* cadmium scandium indium oxide CdScInO4 (R3m): GGA-PBE a-axis lattice constant 3.488 Å, c-axis length 28.19 Å, mass per unit volume 5.636 g/cm³, mean distance to the closest neighbouring atom 2.132 Å, minimum nearest-neighbour distance 2.015 Å
* Al3In3N4As2 (P3m1): r²SCAN a-axis lattice constant 3.622 Å, c-axis length 17.73 Å
* In5As3Sb2 (Cm): GGA-PBE a-axis lattice constant 14.91 Å, b-axis lattice constant 4.510 Å, c-axis length 11.03 Å, mass per unit volume 5.365 g/cm³, mean distance to the closest neighbouring atom 2.719 Å, lattice parameter β (conventional cell) 119.6 degrees
* cadmium dichloride (R-3m): r2SCAN+D3(BJ) a-axis lattice constant 3.842 Å, c-axis length 17.38 Å, mass per unit volume 4.111 g/cm³, mean distance to the closest neighbouring atom 2.642 Å, average interlayer spacing 5.792 Å; vs lab value: a = 3.86, c = 17.5 Å (C19), density = 4.047 g/cm³ (C19)
* CdHg5S5Se (P3m1), Br substituting for S (site 3 of 5), 1 in 15: GGA-PBEsol a-axis lattice constant 4.229 Å, c-axis length 20.57 Å, doped-site bond distance d_avg, averaged over the 4 nearest neighbours 2.977 Å, per-atom volume change ΔV/V0 2.181 %
* HfNBr, Se substituting for Br in a sheet, 1 in 8: GGA-PBEsol a-axis lattice constant 3.576 Å, height difference Δz between the highest and lowest atoms 6.522 Å, doped-site bond distance d_avg, averaged over the 6 nearest neighbours 2.990 Å, change in the in-plane area per atom -0.426 %
* ScBiSeTe2, sheet: GGA-PBEsol a-axis lattice constant 4.091 Å, b-axis lattice constant 7.200 Å, height difference Δz between the highest and lowest atoms 7.058 Å
* TiSc2SiO7 (Cm): LDA a-axis lattice constant 6.345 Å, b-axis lattice constant 8.552 Å, c-axis length 4.904 Å, mass per unit volume 3.540 g/cm³, mean distance to the closest neighbouring atom 1.763 Å, lattice parameter β (conventional cell) 101.6 degrees
* LaIn3 intermetallic (Pm-3m): r²SCAN a-axis lattice constant 4.774 Å; vs lab value: a = 4.739 Å
* W4Re (R-3m): GGA-PBEsol a-axis lattice constant 4.441 Å, c-axis length 13.59 Å, mass per unit volume 19.78 g/cm³, mean distance to the closest neighbouring atom 2.711 Å, minimum nearest-neighbour distance 2.705 Å
* tungsten molybdenum nitride WMoN2 (P3m1), Sb_Mo center, 25% Sb substitution: GGA-PBEsol a-axis lattice constant 2.935 Å, c-axis length 6.460 Å, doped-site bond distance d_avg, averaged over the 4 nearest neighbours 2.332 Å, per-atom volume change ΔV/V0 4.281 %
* scandium copper indium oxide ScCu2InO4 (P-3m1), Zn_Cu center, 25% Zn substitution: GGA-PBE a-axis lattice constant 3.286 Å, c-axis length 11.79 Å, doped-site bond distance d_avg, averaged over the 2 nearest neighbours 1.990 Å, per-atom volume change ΔV/V0 1.315 %
* SnSi2Ge3 (P3m1), Sb_Ge center (next to 3 Si and 1 Sn), 8.33% Sb substitution: GGA-PBEsol a-axis lattice constant 4.095 Å, c-axis length 9.976 Å, doped-site bond distance d_avg, averaged over the 4 nearest neighbours 2.686 Å, per-atom volume change ΔV/V0 2.083 %
* Sn2HfSiO8 (C2/m), Al_Sn center, 1-in-6 replacement: GGA-PBE a-axis lattice constant 9.194 Å, b-axis lattice constant 6.184 Å, c-axis length 4.693 Å, doped-site bond distance d_avg, averaged over the 6 nearest neighbours 1.966 Å, per-atom volume change ΔV/V0 -2.213 %
* hexagonal dilithium peroxide, F_O center, 1-in-16 replacement: GGA-PBE a-axis lattice constant 3.137 Å, c-axis length 7.961 Å, average distance from the impurity site to its closest neighbour 1.968 Å, per-atom volume change ΔV/V0 2.235 %
* KNaTe (Pnma): GGA-PBE a-axis lattice constant 8.625 Å, b-axis lattice constant 5.139 Å, c-axis length 9.370 Å; vs lab value: a = 8.521, b = 5.134, c = 9.265 Å (diffraction, on the paper's own axes)
* lithium nickel phosphide LiNiP (P4/nmm): GGA-PBE a-axis lattice constant 3.725 Å, c-axis length 5.834 Å, mass per unit volume 3.962 g/cm³, mean distance to the closest neighbouring atom 2.368 Å, minimum nearest-neighbour distance 2.264 Å
* tetradymite-type Sb2SeTe2: PBE+D3(BJ) a-axis lattice constant 4.186 Å, c-axis length 29.33 Å, mass per unit volume 6.464 g/cm³, mean distance to the closest neighbouring atom 2.986 Å, average interlayer spacing 9.778 Å; vs lab value: a = 4.178, c = 29.896 Å (rhombohedral tetradymite, 300 K, hexagonal setting, powder XRD)
* InBi2SbS2Te4, Zr_Bi center (site 2 of 2) in a sheet, 1-in-4 replacement: r²SCAN a-axis lattice constant 4.259 Å, b-axis lattice constant 7.309 Å, height difference Δz between the highest and lowest atoms 7.008 Å, doped-site bond distance d_avg, averaged over the 6 nearest neighbours 2.783 Å, change in the in-plane area per atom 0.272 %
* titanium palladium silicide TiPdSi2 (Pmc2_1): GGA-PBEsol a-axis lattice constant 3.728 Å, b-axis lattice constant 4.758 Å, c-axis length 6.525 Å, mass per unit volume 6.039 g/cm³, mean distance to the closest neighbouring atom 2.442 Å, minimum nearest-neighbour distance 2.436 Å
* tantalum niobium vanadium carbide Ta3Nb2VC3 (P3m1), Hf_Nb center (site 1 of 2), 1-in-8 replacement: GGA-PBEsol a-axis lattice constant 3.076 Å, c-axis length 14.59 Å, doped-site bond distance d_avg, averaged over the 3 nearest neighbours 2.230 Å, per-atom volume change ΔV/V0 0.529 %
* Pd3Ag2CuSn2 intermetallic (Pmm2), As_Sn center (site 1 of 2), 25% As substitution: r²SCAN a-axis lattice constant 4.649 Å, b-axis lattice constant 5.802 Å, c-axis length 4.841 Å, doped-site bond distance d_avg, averaged over the 12 nearest neighbours 2.832 Å, per-atom volume change ΔV/V0 -1.130 %
* Sn2Ge3Si7 (P3m1), P_Si center (site 6 of 7), 4.76% P substitution: r²SCAN a-axis lattice constant 4.010 Å, c-axis length 19.68 Å, doped-site bond distance d_avg, averaged over the 4 nearest neighbours 2.472 Å, per-atom volume change ΔV/V0 -0.341 %
* GeSi4 (R-3m): GGA-PBEsol a-axis lattice constant 3.880 Å, c-axis length 47.49 Å
* BN, Ge substituting for B in a sheet, 1 in 16: GGA-PBE a-axis lattice constant 2.524 Å, height difference Δz between the highest and lowest atoms 1.486 Å, doped-site bond distance d_avg, averaged over the 3 nearest neighbours 1.837 Å, change in the in-plane area per atom 0.977 %
* magnesium zinc oxide MgZnO2 (R3m), Li_Mg center, biaxially strained by +0.8% in the (0001) plane ({111} in cubic notation), 14.3% replaced by lithium: GGA-PBE a-axis lattice constant 3.297 Å, c-axis length 15.78 Å, doped-site bond distance d_avg, averaged over the 4 nearest neighbours 2.032 Å, per-atom volume change ΔV/V0 -0.271 %
* aluminum monophosphide (Imm2), (110) biaxial strain, ε∥ = -1%: GGA-PBEsol a-axis lattice constant 3.830 Å, b-axis lattice constant 3.895 Å, c-axis length 5.416 Å
* monoclinic GaTe (C2/m): PBE+D3(BJ) a-axis lattice constant 17.11 Å, b-axis lattice constant 4.102 Å, c-axis length 10.35 Å, mass per unit volume 5.549 g/cm³, mean distance to the closest neighbouring atom 2.561 Å, lattice parameter β (conventional cell) 102.9 degrees; vs lab value: a = 17.404, b = 4.077, c = 10.456 Å (on the paper's own axes), density = 5.44 g/cm³ (monoclinic)
* tungsten molybdenum silicide WMoSi4 (Imma): GGA-PBEsol a-axis lattice constant 4.521 Å, b-axis lattice constant 7.818 Å, c-axis length 9.040 Å
* tantalum niobium nitride TaNb3N4 (P-6m2), B_N center (next to 6 Nb), 1-in-16 replacement: GGA-PBEsol a-axis lattice constant 2.944 Å, c-axis length 11.44 Å, doped-site bond distance d_avg, averaged over the 6 nearest neighbours 2.230 Å, per-atom volume change ΔV/V0 0.814 %
* YRu3Al2 intermetallic (P6/mmm), Sb_Al center, 1-in-12 replacement: GGA-PBEsol a-axis lattice constant 5.443 Å, c-axis length 3.924 Å, doped-site bond distance d_avg, averaged over the 6 nearest neighbours 2.572 Å, per-atom volume change ΔV/V0 1.299 %
* TaMoS4 (P-6m2), P substituting for S (next to 3 Mo), 1 in 36: PBE+D3(BJ) a-axis lattice constant 3.232 Å, c-axis length 11.95 Å, doped-site bond distance d_avg, averaged over the 3 nearest neighbours 2.429 Å, per-atom volume change ΔV/V0 -0.231 %